Computed values

hybrid DFT (HSE06) predicts that LiO (space group #136) (-1.6% uniaxial strain along [100]) has a computed E_g (direct) of 5.951 eV, an elastic strain energy of 0.094 meV/atom and a uniaxial stress σ (positive in tension) of -0.177 GPa. When unstrained LiO (P63/mmc) is measured, the optical gap is 3.0 eV (powder, 295 K, UV/Vis diffuse reflectance). r²SCAN+rVV10 predicts that GeRhSc (space group #189) has a computed E_gap of 0.00 eV. DFT (r2SCAN) predicts that Ba5In (space group #123) (+1.2% biaxial strain in the (100) plane) has an average volume per atom of 58.5 Å³/atom. DFT (LDA) predicts that Ga2MnSn6 (space group #189) (remark: not the ground state; doubtful: it includes the strain energy of another functional's geometry) has an E_form of 0.17 eV atom⁻¹. r²SCAN+rVV10 predicts that HfMoS3Te (space group P3m1) (+0.8% biaxial strain in the (0001) plane) has a lowest optical phonon frequency at Γ (imaginary shown as negative) of 23.33 cm^-1. HSE06+D3(BJ) predicts that Ba3SrTe2Br4 (space group Pm) has an average volume per atom of 38.6 Å³/atom. PET-OMAD-S (machine-learned potential) gives GaPt2Sc (space group #123) a bulk modulus B_0 of 157 GPa. MACE-MPA-0 (machine-learned potential) predicts that AgNbNi2 (space group #123) has a lowest optical phonon frequency at Γ (imaginary shown as negative) of 95.27 cm^-1. DFT (r2SCAN) gives As4OsSi4 (space group #1) (remark: doubtful) a CBM effective mass of 0.39 m_e. SevenNet-0 (machine-learned potential) predicts that CuRuTa2 (space group #65) (remark: doubtful: it relaxed to a cell whose proportions differ from the given one's by over 8%) has an average volume per atom of 15.8 Å³/atom. r²SCAN+D3(BJ) gives AsCa4ClSSe (space group #119) a frequency of the highest optical mode at Γ in the computed cell of 234.5 cm^-1 and an excess enthalpy over a mechanical mixture of I4/mmm Ca4AsS2Cl and I4/mmm Ca4AsSe2Cl of 1.462 meV/atom. DFT (r2SCAN) gives Cu2In (space group #63) (at 4 GPa) an electronic density of states near the Fermi level (within about 0.2 eV) of 0.264 states/eV per atom.